r2SCANh run on KInTe₂O₆ (Pnma, orthorhombic) finished: lattice constant a = 13.368 Å, lattice constant b = 5.836 Å, lattice constant c = 8.298 Å [measured: a = 13.304, b = 5.834, c = 8.251 Å (298 K, diffraction, on the paper's own axes)]
AM05 run on Th₂S₃ (Pnma, orthorhombic) finished: lattice constant a = 10.779 Å, lattice constant b = 3.896 Å, lattice constant c = 10.677 Å [measured: a = 10.99, b = 3.96, c = 10.85 Å (diffraction, on the paper's own axes)]
vdW-DF2 run on antifluorite Li₂Se finished: lattice constant a = 6.087 Å [measured: a = 6.01 Å (cF12)]
optB86b-vdW run on ilmenite TiNiO₃ (R3̄, rhombohedral) finished: lattice constant a = 5.034 Å, lattice constant c = 13.659 Å [measured: a = 5.028, c = 13.767 Å (single crystal, 100 K, single-crystal X-ray diffraction)]
rVV10 run on IrSi₃ (P6₃mc, hexagonal) finished: lattice constant a = 4.803 Å, lattice constant c = 6.573 Å [measured: a = 4.35, c = 6.63 Å (hexagonal)]
BEEF-vdW run on Mo₃Sb₇ (Im3̄m, cubic) finished: lattice constant a = 9.709 Å [measured: a = 9.569 Å (Guinier X-ray powder diffraction)]
LDA run on Cu₄KAsS₄ (P2₁, monoclinic) finished: lattice constant a = 6.299 Å, lattice constant b = 6.240 Å, lattice constant c = 9.281 Å, cell angle β = 101.53 degrees
HSE06 run on KAsSe₂ (Cc, monoclinic) finished: lattice constant a = 7.871 Å, lattice constant b = 11.233 Å, lattice constant c = 12.705 Å, cell angle β = 107.35 degrees
MS2 run on sulvanite-type NbCu₃S₄ finished: lattice constant a = 5.465 Å [measured: a = 5.501 Å (powder XRD)]
vdW-DF-cx run on Rb2ZrF6 (P-3m1) finished: lattice constant a = 6.158 Å, lattice constant c = 4.834 Å [measured: a = 6.16, c = 4.82 Å (X-ray diffraction)]
vdW-DF-cx run on IrO₂ (P4₂/mnm, tetragonal) finished: lattice constant a = 4.482 Å, lattice constant c = 3.166 Å [measured: a = 4.49, c = 3.14 Å (rutile)]
HSEsol run on monoclinic NiNaO₂ finished: lattice constant a = 5.268 Å, lattice constant b = 2.783 Å, lattice constant c = 5.530 Å, cell angle β = 110.72 degrees [measured: a = 5.319, b = 2.845, c = 5.583 Å (Rietveld refinement of powder X-ray and neutron diffraction, on the paper's own axes)]
r2SCAN+D4 run on BiTaO4 (Pnna) finished: lattice constant a = 5.644 Å, lattice constant b = 11.764 Å, lattice constant c = 4.969 Å [measured: a = 5.638, b = 11.773, c = 4.961 Å (diffraction, on the paper's own axes)]
RPBE run on D022 Al₃Ta finished: lattice constant a = 3.883 Å, lattice constant c = 8.614 Å [measured: a = 3.84 Å (tI8)]
rVV10 run on RbBa2P5O15 (Pc) finished: lattice constant a = 8.722 Å, lattice constant b = 7.335 Å, lattice constant c = 13.900 Å, cell angle β = 128.34 degrees
PBE run on Cu₃KS₂ (C2/m, monoclinic) finished: lattice constant a = 14.644 Å, lattice constant b = 3.915 Å, lattice constant c = 8.370 Å, cell angle β = 113.42 degrees [measured: a = 14.773, b = 3.946, c = 8.182 Å (single crystal, X-ray diffraction, on the paper's own axes)]